{"formula": "HfAu3", "sg": "Pmmn", "xc": "r2SCAN", "bulk modulus B0 [GPa]": 168}
{"formula": "Mg4 Ni5 Sb4", "sg": "R3m, rhombohedral", "xc": "r2SCAN+rVV10", "elongation of the crystal's equilibrium form": 1, "flatness of the Wulff polyhedron": 1.05, "Wulff area ratio A_{hkl}/A_total for the dominant form [%]": 33, "mean surface energy of the equilibrium morphology [J m⁻²]": 1.234, "energy of formation for a particle 5 nanometres in size [eV per atom]": -0.208, "sphericity of the Wulff shape": 0.95}
{"formula": "Ag5 Li8", "sg": "I-43m, cubic", "xc": "r2SCAN", "magnetic moment [μB per atom]": 0.00}
{"formula": "(NH3OH)2C4O4N10·H2O", "sg": "P-1", "xc": "r2SCAN+rVV10", "ΔHf [eV per atom]": -0.17}
{"formula": "Al2SiTe", "sg": "P-4m2", "xc": "r2SCAN+rVV10", "ΔHf [eV per atom]": -0.17}
{"formula": "N2 Sr1 Ti1", "sg": "P4/nmm, tetragonal", "xc": "HSE06", "theoretical bandgap [eV]": 1.96, "lab value": "band gap 1.63 eV (polycrystal, optical absorption edge)"}
{"formula": "TbFeO3", "sg": "Pnma", "xc": "r2SCAN+U+rVV10", "shear modulus G [GPa]": 93}
{"formula": "Hf1 Mg2 Sc2", "sg": "I4/mmm, tetragonal", "xc": "r2SCAN", "bulk modulus B0 [GPa]": 57}
{"formula": "Ir1 Se1 Sn1", "sg": "P2_1/c, monoclinic", "xc": "derived from HSE06, and from the study of doping limits (r2SCAN, against HSE06's band edges)", "doping-limit window width [eV]": 1.79}
{"formula": "Be2 Ce1 N1 Pt2", "sg": "I4/mmm, tetragonal", "xc": "r2SCAN", "remark": "the magnetic order is undecided", "largest atom-resolved magnetic moment [μB]": 0.97, "magnetic polarization J [T]": 0.15, "absolute DOS spin polarization at EF [%]": 16, "energy advantage of parallel spin alignment over the best alternative arrangement [meV per magnetic atom]": 0.0}
{"formula": "LaAsO4", "sg": "I41/a", "case": "(001) surface", "xc": "band alignment in G0W0 (on r2SCAN's bands)", "ionisation energy of the most stable surface (G₀W₀) [eV]": 8.85, "E_vac − E_CBM (G0W0, most stable face) [eV]": 1.08}
{"formula": "ordered CuGa0.5Al0.5Te2", "sg": "I-4, tetragonal", "xc": "r2SCAN", "shear modulus G [GPa]": 28, "Young's modulus [GPa]": 71}